{"compound": "HfPtGa", "space_group": "P63mc", "method": "r2SCAN", "formation energy per atom [eV per atom]": -0.92}
{"compound": "rosiaite-type PbSb2O6", "method": "an optimally tuned hybrid with spin-orbit coupling", "computed band-gap energy [eV]": 3.82, "expt.": "band gap = 3.54 eV (powder, UV-vis diffuse reflectance)"}
{"compound": "TiMo", "space_group": "Pm-3m", "method": "r2SCAN", "formation energy per atom [eV per atom]": 0.00}
{"compound": "Lu2HfRe5Al", "space_group": "C2", "method": "r2SCAN", "magnetization M [μ_B/atom]": 0.00}
{"compound": "Ti6ZnGa", "space_group": "Fm-3m", "method": "r2SCAN", "volume [Å³/atom]": 16.1}
{"compound": "CaMg9O10", "space_group": "Pmmm", "method": "DD-RSH-CAM", "computed band-gap energy [eV]": 8.06}
{"compound": "Y12Ni5Si2", "space_group": "Imm2", "method": "r2SCAN", "volume [Å³/atom]": 24.1}
{"compound": "AgPaF6", "space_group": "R-3m", "method": "r2SCAN", "r2SCAN electronic dielectric constant": 2.55}
{"compound": "LuTaN3", "space_group": "Pbam", "method": "HSE06", "computed minimum direct energy gap [eV]": 2.39}
{"compound": "Sr2MnHfO6", "space_group": "I4/m", "method": "r2SCAN+U", "largest site-resolved magnetic moment [μB]": 2.57, "saturation magnetisation μ_0M_s [T]": 0.00, "ferromagnetic stabilization energy relative to the lowest competing magnetic order [meV per magnetic atom]": -13}
{"compound": "CaTb2Mg2", "space_group": "I4/mmm", "method": "PBE", "formation energy per atom [eV per atom]": -0.05}
{"compound": "CaScMoO4", "space_group": "Imma", "method": "HSE06", "magnetization M [μ_B/atom]": 0.00}
{"compound": "Mn2Ni2N", "space_group": "P4/mmm", "method": "r2SCAN", "bulk elastic modulus [GPa]": 176}
{"compound": "Cs2RhPdH6", "space_group": "Fm-3m", "method": "r2SCAN", "net Bader charge of hydrogen [e]": -0.32}
{"compound": "Y2Mg4Ga2Si", "space_group": "Pm", "method": "r2SCAN", "formation energy per atom [eV per atom]": -0.46}
{"compound": "Bi2HgTe3", "space_group": "P-3m1", "method": "r2SCAN+rVV10", "shear modulus μ [GPa]": 12, "elastic modulus [GPa]": 33}
{"compound": "Li3PS4", "space_group": "P-43m", "system": "start: r²SCAN", "method": "G0W0 from r2SCAN", "minimum over k of Ec(k) − Ev(k) in r2SCAN-based G0W0 [eV]": 5.86, "minimum direct gap minus fundamental gap from G0W0 on top of r2SCAN [eV]": 0.10}
{"compound": "ordered Rb0.5Li0.5Sn", "space_group": "Fd-3m", "method": "PBE", "formation energy per atom [eV per atom]": -0.27}
{"compound": "GeS2", "space_group": "P42/nmc", "method": "HSE06", "computed minimum direct energy gap [eV]": 2.46}
{"compound": "Sr2NiRhO6", "space_group": "Fm-3m", "method": "r2SCAN+U", "computed minimum direct energy gap [eV]": 0.45}
{"compound": "Li3MgIr2Sb2", "space_group": "I-42d", "method": "PBE", "formation energy per atom [eV per atom]": -0.43}
{"compound": "Rb3Mo2HBr8", "space_group": "Cm", "method": "r2SCAN+U+rVV10", "D_calc [g/cm³]": 4.19, "decomposition energy (negative if stable) [meV atom⁻¹]": 36}
{"compound": "LaPtSb", "space_group": "P63mc", "method": "r2SCAN+rVV10", "shear modulus μ [GPa]": 36, "elastic modulus [GPa]": 95}
{"compound": "Ba2TiReO6", "space_group": "Fm-3m", "method": "r2SCAN", "formation energy per atom [eV per atom]": -2.87}
{"compound": "NbCI", "space_group": "Pmmn", "method": "r2SCAN+rVV10", "computed band-gap energy [eV]": 0.00}
{"compound": "FrCuCl3", "space_group": "C2221", "method": "r2SCAN+rVV10", "computed band-gap energy [eV]": 0.40}
{"compound": "wurtzite AlP", "space_group": "P63mc", "method": "r2SCAN+rVV10", "magnetization M [μ_B/atom]": 0.00}
{"compound": "U2Ta3Si4", "space_group": "P21/c", "method": "PBE", "D_calc [g/cm³]": 11.76, "decomposition energy (negative if stable) [meV atom⁻¹]": -19, "energy of cohesion [eV per atom]": 6.65, "density of states at the Fermi energy [per eV per atom]": 1.36}
{"compound": "NaAgF4", "space_group": "P-1", "method": "a learned potential, on a structure that the potential relaxed and DFT didn't", "MLIP-relaxed volume (no DFT relaxation) [Å³/atom]": 14.29, "E_f (MLIP energy and geometry, not DFT-relaxed) [eV per atom]": -1.702, "machine-learned force field energy above the hull of competing phases (MLFF-optimised geometry, not optimised by DFT) [meV atom⁻¹]": 23, "expt.": "NaAgF4 (I4/mcm): volume = 13.50 Å³/atom (diffraction)"}
{"compound": "MnGeO4", "space_group": "Cmmm", "method": "a Pourbaix diagram (r2SCAN+U, with tabulated energies of ions and oxides)", "maximum fraction of atoms other than O and H dissolved or released as gas at pH 0 between 1.23 and 1.8 V [%]": 100, "volume ratio of oxygen-containing solid products to the parent phase at its least stable potential between 1.23 and 1.8 V at pH 0": 0.0, "highest energy above the Pourbaix hull at pH 0 for potentials from 1.23 to 1.8 V [eV per atom]": 0.12}
{"compound": "LiCrVF6", "space_group": "P-31c", "method": "r2SCAN+rVV10", "formation energy per atom [eV per atom]": -3.15}
{"compound": "Ba2TaO3(BO3)", "space_group": "Cmc21", "method": "r2SCAN", "magnetization M [μ_B/atom]": 0.00}